orthorhombic TaMoCo2 (space group Cmmm) / r2SCAN / electron-phonon coupling constant λ: 0.636 / electronic mean free path at room temperature: 4.699 nm
tetragonal Si2CGe (space group I-42d), (001) biaxial strain, ε = -2.25% / HSE06 / theoretical energy band gap: 1.25 eV
ScAg5 (space group F-43m) / HSE06 / V/N: 19.1 Å³/atom
monoclinic Ir2SOCl2 (space group Pm) / rVV10 (remark: doubtful: the cell and its end members may not have kept one structure) / energy of mixing ΔE_mix (reference states: IrSCl and IrOCl, both in space group P3m1): 8.681 meV atom⁻¹
monoclinic B2AsP (space group Cm) / optB86b-vdW / E_f: -0.21 eV per atom
tetragonal K2MgGeS4 (space group I-42m) / PBEsol / orientationally averaged electronic relative permittivity ε_r,∞: 4.537 / n_avg (long-wavelength limit, mean over directions): 2.130 / birefringence (n_e − n_o): 0.136
cubic hafnium(IV) nitride, uniaxial strain ε = +1.5% along [110] / HISS / V/N: 10.7 Å³/atom [expt.: unstrained Hf3N4 (I-43d): volume = 10.75 Å³/atom (diffraction)]
rhombohedral LiCuF2 (space group R-3m) / PBEsol / V/N: 10.3 Å³/atom
hexagonal AgV4GaC2 (space group P-6m2) / PBEsol / V/N: 11.9 Å³/atom
HfNb2Ti3N6 (space group P312) / PBEsol+SOC / electronic DOS in a window of about ±0.4 eV centered on the Fermi energy: 0.530 states/eV per atom
Ge6SiO8 (space group F-43m) / WC / V/N: 15.8 Å³/atom
orthorhombic LiGaSeS (space group I212121), (001) biaxial strain, ε = -0.75% / r2SCAN / strain energy E_s: 0.337 meV atom⁻¹ / direction-averaged in-plane stress σ_ip (positive for tension): -0.342 GPa
tetragonal Sn3Ge2Pb (space group I-4m2) / HSE06 / V/N: 31.7 Å³/atom
cubic NaSrCdBi (space group F-43m) / vdW-DF2 (remark: without LO-TO splitting) / highest-frequency Γ mode without LO–TO splitting: 105 cm-1
rhombohedral In2Ga3P3As2 (space group R3m) / HSE06 / theoretical energy band gap: 0.97 eV
trigonal Cs2NaTa3O9 (space group P-3m1) / MN15-L (remark: doubtful) / m_h* (harmonic average over directions): 0.916 m₀
orthorhombic Ag2SnSTe2 (space group Cmc21) / PBEsol / E_f: -0.11 eV per atom
monoclinic CaFe2I6 (space group C2/m) / r2SCAN+rVV10 / E_f: -1.07 eV per atom
K6Au4BrCl (space group I4/mmm) / vdW-DF-C09 / V/N: 28.2 Å³/atom
rhombohedral InAlPAs (space group R3m), (0001) biaxial strain, ε = +3% / PBEsol / theoretical energy band gap: 0.78 eV
rhombohedral Zn2SiGeSe6 (space group R3) / PET-OMat-S+D3(BJ) (machine-learned potential) (remark: without LO-TO splitting) / highest-frequency Γ mode without LO–TO splitting: 350 cm-1
rhombohedral Zn3S2Se (space group R3m), (0001) biaxial strain, ε = +4.5% / PBEsol / strain energy E_s: 32.22 meV atom⁻¹ / direction-averaged in-plane stress σ_ip (positive for tension): 5.732 GPa
orthorhombic Na5LiTePo2 (space group Imm2) / r2SCAN / static dielectric constant κ: 8.4
Mo4SiC2P (space group P-6m2) / PBEsol / V/N: 12.5 Å³/atom